First-principles data

crystal & space group & case & theory & remark & volume [A^3/atom] & experiment \\
\hline
tetragonal TaRu & - & P = 8 GPa & MACE-MPA-0 (machine-learned potential) & - & 15 & TaRu (P4/mmm) at ambient pressure: volume = 15.37 Å³/atom (diffraction) \\
cubic TaNiCo4 & #216 & - & optB88-vdW & - & 12 & - \\
orthorhombic Fe2Ir5Si & #55 & - & DFT (r2SCAN) & not the ground state & 14 & - \\
Sn & C2/m & - & DFT (r2SCAN) & - & 37 & Sn (I41/amd): volume = 27.06 Å³/atom (298 K, diffraction) \\
rhombohedral Ga5N4Sb & #160 & - & DFT (r2SCAN) & - & 15 & - \\
orthorhombic Cd5ZnSTe5 & #25 & - & Stillinger-Weber (force field) & - & 31 & - \\
cubic NaVN2 & #227 & - & PET-OMat-S+D3(BJ) (machine-learned potential) & - & 17 & - \\
tetragonal Ga5PAs2Sb2 & #119 & - & PET-OMAD-S+D3(BJ) (machine-learned potential) & - & 24 & - \\